DFT-r2SCAN predicts that UPtAs2 [P4/nmm] (remark: doubtful) has a volume of 19 Å³ per atom.

DFT-PBEsol predicts that NbAu₇ [Fm3̄m] has a volume of 17 Å³ per atom.

DFT-PBEsol predicts that U₃O₈ [Cmmm] (relaxed from Cmmm) has a volume of 15 Å³ per atom. In the lab, U3O8 (C222) shows a volume of 15.08 Å³/atom (diffraction).

rVV10 gives W₂S₃Se [R3m] a volume of 19 Å³ per atom.

DFT-PBEsol gives MgLaNi4 [F-43m] (+1.5% biaxial strain in the (001) plane) a volume of 15 Å³ per atom.

DFT-PBEsol predicts that Ba3PSb [Pmmn] has a volume of 38 Å³ per atom.

MACE-MPA-0 (machine-learned potential) gives Sr₂Mo₂NO₅ [P4/mmm] a volume of 13 Å³ per atom.

DFT-r2SCAN gives Ti₅Ga₂N₃ [R3̄m] a volume of 12 Å³ per atom.

CHGNet 0.3.0 (machine-learned potential) gives SrCa2Cr3Ni3P6 [F222] (at 3 GPa) a volume of 15 Å³ per atom.

DFT-r2SCAN gives RbIF₆ [R3̄m] a volume of 17 Å³ per atom.

PET-OMat-S (machine-learned potential) gives layered perovskite Sr₂Nb₂O₇ [Cmc2₁] (-0.8% strain applied along the [001] axis) a volume of 14 Å³ per atom. In the lab, unstrained Sr2Nb2O7 (Cmc21) shows a volume of 13.58 Å³/atom (diffraction).

DFT-PBEsol gives CaZn₂O₃ [Immm] (under 15 GPa pressure) a volume of 10 Å³ per atom.

DFT-r2SCAN predicts that Cd3SnSe2Te2 [R3m] has a volume of 26 Å³ per atom.

DFT-PBEsol gives La₂Fe₂O₃S₂ [I4/mmm] a volume of 15 Å³ per atom.

AM05 predicts that inverse perovskite La₃InN (under biaxial strain of +1.5% in the (001) plane) has a volume of 27 Å³ per atom. Measurements on unstrained La3InN (Pm-3m) find a volume of 26.96 Å³/atom (diffraction).

DFT-PBEsol gives Pt₃TeSe₃S₂ [Cm] (under biaxial strain of -4.5% in the (010) plane) a volume of 19 Å³ per atom.

DFT-r2SCAN predicts that Mn₂Ni₅Co [P3m1] has a volume of 12 Å³ per atom.

DFT-r2SCAN predicts that Sc₃YSe₃S₃ [R3] has a volume of 24 Å³ per atom.

DFT-HSE06 gives Nb₆FeSn₂ [P6̄2m] a volume of 18 Å³ per atom.

MACE-MPA-0+D3(BJ) (machine-learned potential) gives LaHI₂ [R3m] a volume of 29 Å³ per atom.

MACE-MPA-0 (machine-learned potential) gives famatinite-type Cu₃AsSe₄ a volume of 22 Å³ per atom.

PBEsol+D3(BJ) predicts that GaAlSe₂ [P6̄m2] (under biaxial strain of -3% in the (0001) plane) has a volume of 22 Å³ per atom.

r2SCAN+D3(BJ) predicts that Si₂CO₆ [C2] (under biaxial strain of +1% in the (001) plane) has a volume of 10 Å³ per atom.

PET-OMat-S (machine-learned potential) predicts that NbW₃Mo [Fmm2] (under 8 GPa pressure) has a volume of 16 Å³ per atom.

DFT-r2SCAN gives Ti₂ZnN [P6₃/mmc] (under biaxial strain of -1% in the (0001) plane) a volume of 13 Å³ per atom.

DFT-PBEsol predicts that NaHg [Cmcm] (under 3 GPa pressure) has a volume of 22 Å³ per atom. In experiments on NaHg (Cmcm) at ambient pressure, the volume is 25.26 Å³/atom (diffraction).

DFT-r2SCAN gives CuInSeS [P4̄] a volume of 23 Å³ per atom.

DFT-HSE06 predicts that Au3Bi3Te5Se [Cm] (remark: doubtful: the cells may differ in a second way, such as a distortion that only some of them made, so their differences needn't come from the stated change) has a volume of 31 Å³ per atom.

DFT-r2SCAN predicts that V7Cr6 [R-3m] has a volume of 13 Å³ per atom.

DFT-r2SCAN predicts that cubic BaZrO₃ (under biaxial strain of -3% in the (110) plane) has a volume of 14 Å³ per atom. When unstrained BaZrO3 (Pm-3m) is measured, the volume is 14.73 Å³/atom (diffraction).

DFT-PBEsol predicts that MnN [I4/mmm] (+1% biaxial strain in the (100) plane) has a volume of 9 Å³ per atom.

DFT-PBEsol gives YSn₂ [Cmcm] a volume of 25 Å³ per atom.